DFT (r2SCAN) gives Cs2SeI4 in I4/mmm (-2.4% biaxial strain in the (001) plane) a V/N of 51.3 A^3/atom.
TM gives MgRh5 in P-62m a V/N of 14.1 A^3/atom.
DFT (r2SCAN) gives Ba3SrTa2O9 in P-3m1 (+2% biaxial strain in the (0001) plane) a V/N of 15.8 A^3/atom. In experiments on unstrained Ba3SrTa2O9 (P63/mmc), the volume is 16.34 Å³/atom (diffraction).
rVV10 predicts that YGaI4 in C2/m has a V/N of 40.2 A^3/atom.
DFT (r2SCAN) gives InGaAsSb in Pmm2 a V/N of 28.7 A^3/atom.
DFT (r2SCAN) predicts that Si2CGe in P63mc has a V/N of 15.2 A^3/atom.
DFT-PBEsol predicts that BaSrHf3S8 in Cm has a V/N of 25.6 A^3/atom.
PET-MAD-S 1.6 (machine-learned potential) predicts that BaPbTe2 in R3m has a V/N of 39.1 A^3/atom.
MACE-MPA-0 (machine-learned potential) predicts that CaZrSi2O7 in C2 has a V/N of 12.9 A^3/atom. As measured, it has a volume of 12.38 Å³/atom (diffraction).
mBEEF gives VMo3 in Immm a V/N of 14.8 A^3/atom.
PET-OMAD-S (machine-learned potential) gives KBaSeI in P4/mmm a V/N of 38.0 A^3/atom.
MACE-MPA-0 (machine-learned potential) predicts that MgGa2HfO6 in R3 (-2.4% uniaxial strain along [11-20]) has a V/N of 10.8 A^3/atom.